{"formula": "orthorhombic AlPbZnZr", "sg": "Pmmm", "case": "-2.4% equibiaxial strain in (001)", "xc": "DFT-PBEsol", "average DOS within approximately ±0.2 eV of the Fermi level [states/eV per atom]": 0.421, "average electron speed at the Fermi level [10⁵ m/s]": 5.752, "elastic strain energy [meV/atom]": 8.951, "mean in-plane normal stress in the tension-positive convention [GPa]": -3.206}
{"formula": "tetragonal Fe3MnHf4", "sg": "P4/mmm", "xc": "PET-OMat-S (machine-learned potential)", "mean atomic volume [Å³ per atom]": 15.4}
{"formula": "tetragonal Co2LaGeSb", "sg": "P4/nmm", "xc": "PBEsol+DMFT", "maximum PM-phase persistent d-shell moment [μB]": 0.518, "largest instantaneous d-shell magnetic moment [μB]": 1.477, "effective mass enhancement": 1.659}
{"formula": "CS2", "sg": "Pnma", "case": "at 1.5 GPa", "xc": "r2SCAN0", "computed VBM–CBM gap [eV]": 4.18}
{"formula": "tetragonal AlAg5Mn", "sg": "P4/mmm", "xc": "SevenNet-l3i5 (machine-learned potential)", "remark": "doubtful: it relaxed to a cell whose proportions differ from the given one's by over 8%", "mean atomic volume [Å³ per atom]": 18.4}
{"formula": "tetragonal NiCo2Fe", "sg": "I-4m2", "case": "-0.8% equibiaxial strain in (001)", "xc": "DFT-r2SCAN", "mean in-plane normal stress in the tension-positive convention [GPa]": -1.229}
{"formula": "21H-carborundum", "xc": "DFT-PBEsol", "total (electronic + ionic) dielectric constant": 10.6, "measured": "SiC (phase not stated): static permittivity 9.66 (single crystal, 300 K)"}
{"formula": "L12 TiPt3", "sg": "Pm-3m", "case": "+1% uniaxial strain along [001]", "xc": "rMS-RPBEl", "mean atomic volume [Å³ per atom]": 14.9, "measured": "unstrained TiPt3 (Pm-3m): volume 14.80 Å³/atom (diffraction)"}